First-principles data

CsRb2TaPo4 in I-42m
functional: v2-sregTM
computed lowest direct band-gap energy E_dir: 1.218 eV

ZrSe2 (zirconium selenide) in R-3m, under an applied pressure of 2 GPa
functional: HSE06+D3(BJ)
computed lowest direct band-gap energy E_dir: 1.726 eV
expt.: ZrSe2 (P-3m1) at ambient pressure: smallest direct gap 1.61 eV

BeZn5SSe5 in Pm
functional: AM05
computed lowest direct band-gap energy E_dir: 1.613 eV

Hf3SeS5 in R3
functional: DSH+SOC
computed lowest direct band-gap energy E_dir: 2.510 eV
expt.: Hf3SeS5 (alloy, P-3m1): band gap 1.73 eV (300 K, optical absorption edge)

ScBiO3 in Cc, -1.5% biaxial strain in the (100) plane
functional: HISS+SOC
computed lowest direct band-gap energy E_dir: 4.042 eV

ZrAuIn in F-43m, on the lattice of TiAuIn
functional: MN12-SX
computed lowest direct band-gap energy E_dir: 1.164 eV

SrCuTeF in P4/nmm, uniaxial strain ∥ [100]: -1.2%
functional: DFT (PBEsol)
computed lowest direct band-gap energy E_dir: 1.423 eV

LaNbS4 (lanthanum niobium sulfide) in C2/c
functional: mTASK
computed lowest direct band-gap energy E_dir: 0.989 eV

K6O2S in P-31m, under an applied pressure of 1.5 GPa
functional: SG4
computed lowest direct band-gap energy E_dir: 1.063 eV

ordered Rb2Te0.5Se0.5 in P4/mmm
functional: HSE06 hybrid DFT
computed lowest direct band-gap energy E_dir: 2.617 eV

Cs2SnCl2I2 in I4/mmm, +1.6% biaxial strain in the (100) plane
functional: WC
computed lowest direct band-gap energy E_dir: 1.512 eV
expt.: unstrained Cs2SnCl2I2 (I4/mmm): band gap 2.62 eV

K6OTe2 in Fm-3m
functional: N12
computed lowest direct band-gap energy E_dir: 1.300 eV